DFT results

formula; space group; experiment; theory; remark; result
chromium aluminum carbide MAX phase; -; shear modulus = 121 GPa (ceramic), Young's modulus = 278 GPa (polycrystal, 298 K, hot-pressed at 1400 C for 1 h), Poisson's ratio = 0.2; PBE+D3; -; "isotropic shear modulus 143 GPa; E_iso 344 GPa; Poisson's ratio (polycrystalline average) 0.199; stiffness matrix element C11 374 GPa; stiffness matrix element C12 75.1 GPa; stiffness matrix element C13 110 GPa"
YAB (YAB); -; C11 = 404.7 GPa (295 K, ultrasonic pulse-echo), C12 = 211.4 GPa (295 K, ultrasonic pulse-echo), C13 = 97.5 GPa (295 K, ultrasonic pulse-echo); revPBE; -; "isotropic shear modulus 81.9 GPa; E_iso 213 GPa; Poisson's ratio (polycrystalline average) 0.299; stiffness matrix element C11 367 GPa; stiffness matrix element C12 180 GPa; stiffness matrix element C13 80.2 GPa"
MnV2O4; Fd-3m; -; rVV10; -; "isotropic shear modulus 31.0 GPa; E_iso 87.8 GPa; Poisson's ratio (polycrystalline average) 0.415; stiffness matrix element C11 198 GPa; stiffness matrix element C12 158 GPa; stiffness matrix element C13 158 GPa"
2H-SnS2; P-3m1; -; PBE0; -; "isotropic shear modulus 12.1 GPa; E_iso 29.6 GPa; Poisson's ratio (polycrystalline average) 0.223; stiffness matrix element C11 116 GPa; stiffness matrix element C12 29.2 GPa; stiffness matrix element C13 0.9 GPa"
inverse spinel magnesium ferrite; Imma; MgFe2O4 (alloy, Fd-3m): shear modulus = 80.1 GPa (ultrasonics at 300 MPa); revPBE+D3; D3 may have made this false; "isotropic shear modulus 70.6 GPa; E_iso 185 GPa; Poisson's ratio (polycrystalline average) 0.308"
rock-salt lithium chloride; Fm-3m; shear modulus = 19.23 GPa (rock salt, 295 K, Hill average of measured single-crystal constants, ultrasonic pulse), Young's modulus = 47.97 GPa (NaCl structure, polycrystal, 298 K, Voigt-Reuss-Hill average of single-crystal constants, from single-crystal elastic constants), Poisson's ratio = 0.217 (rock salt, 300 K, Hill average of measured single-crystal constants, ultrasonic pulse), C11 = 49.4 GPa (300 K), C12 = 23.1 GPa (single crystal, 295 K); B3LYP; -; "isotropic shear modulus 18.7 GPa; E_iso 46.8 GPa; Poisson's ratio (polycrystalline average) 0.253; stiffness matrix element C11 46.7 GPa; stiffness matrix element C12 24.0 GPa; stiffness matrix element C13 24.0 GPa"
Hf2SnC MAX phase; P63/mmc; Young's modulus = 237 GPa (211 MAX phase); optB88-vdW; -; "isotropic shear modulus 86.6 GPa; E_iso 216 GPa; Poisson's ratio (polycrystalline average) 0.247; stiffness matrix element C11 245 GPa; stiffness matrix element C12 72.1 GPa; stiffness matrix element C13 99.6 GPa"
skutterudite Fe4CeP12; -; -; BLYP; -; "isotropic shear modulus 116 GPa; E_iso 268 GPa; Poisson's ratio (polycrystalline average) 0.154; stiffness matrix element C11 290 GPa; stiffness matrix element C12 48.3 GPa; stiffness matrix element C13 48.3 GPa"
thorium dioxide (ThO2); Fm-3m; shear modulus = 95 GPa (typical, dense ceramic), Young's modulus = 240 GPa (cubic), Poisson's ratio = 0.28 (303 K, density 9700 kg/m3), C11 = 367 GPa (fluorite, single crystal), C12 = 106 GPa (fluorite, single crystal); revTPSS; -; "isotropic shear modulus 93.0 GPa; E_iso 241 GPa; Poisson's ratio (polycrystalline average) 0.295; stiffness matrix element C11 362 GPa; stiffness matrix element C12 113 GPa; stiffness matrix element C13 113 GPa"
Bi2Ge3O9; P63/m; -; HSE06+D3, on the crystal relaxed again in that; -; "isotropic shear modulus 36.4 GPa; E_iso 88.9 GPa; Poisson's ratio (polycrystalline average) 0.220; stiffness matrix element C11 115 GPa; stiffness matrix element C12 17.5 GPa; stiffness matrix element C13 33.1 GPa"
spherocobaltite (cobalt carbonate); -; -; vdW-DF3-opt2; -; "isotropic shear modulus 57.1 GPa; E_iso 149 GPa; Poisson's ratio (polycrystalline average) 0.310; stiffness matrix element C11 249 GPa; stiffness matrix element C12 116 GPa; stiffness matrix element C13 83.9 GPa"
chalcopyrite ZnGeAs2; I-42d; -; MS2; -; "isotropic shear modulus 44.2 GPa; E_iso 110 GPa; Poisson's ratio (polycrystalline average) 0.242; stiffness matrix element C11 112 GPa; stiffness matrix element C12 50.2 GPa; stiffness matrix element C13 51.5 GPa"